{"formula": "GeSi2", "sg": "C2/m", "case": "-1.5% uniaxial strain along [100]", "xc": "GFN1-xTB (tight binding)", "theoretical E_gap [eV]": 0.15}
{"formula": "monoclinic ZnGeN2", "sg": "P21/c", "case": "uniaxial strain ∥ [100]: +2%", "xc": "DFT (LDA)", "theoretical E_gap [eV]": 1.98, "observed": "unstrained ZnGeN2 (Pna21): band gap = 3.4 eV (photoluminescence)"}
{"formula": "monoclinic CdMnTe2", "sg": "Cm", "case": "uniaxial [100] strain of +3%, laterally clamped", "xc": "hybrid DFT (HSE06)", "theoretical E_gap [eV]": 2.13, "observed": "unstrained CdMnTe2 (alloy, F-43m): band gap = 2.1 eV (293 K, optical absorption edge)"}
{"formula": "Mg2CdPAs", "sg": "P3m1", "xc": "PBE0@PBE", "remark": "doubtful: the k-points may have missed a band edge, or a crossing of bands", "theoretical E_gap [eV]": 1.80}
{"formula": "cubic AlAs", "xc": "MS2", "theoretical E_gap [eV]": 1.80, "observed": "band gap = 2.16 eV (approximate)"}
{"formula": "monoclinic Si3C5", "sg": "Cm", "xc": "HSE06@PBE", "remark": "doubtful: the step to a band edge, which was taken from another method's bands, may not hold here", "theoretical E_gap [eV]": 0.98}
{"formula": "rhombohedral In3AlO6", "sg": "R3", "xc": "DFT (LDA)", "theoretical E_gap [eV]": 1.91}
{"formula": "α-NiS", "xc": "r2SCAN+rVV10", "theoretical E_gap [eV]": 0.00, "observed": "band gap = 0.15 eV (hexagonal NiAs-type, low-temperature phase, single crystal, optical reflectivity)"}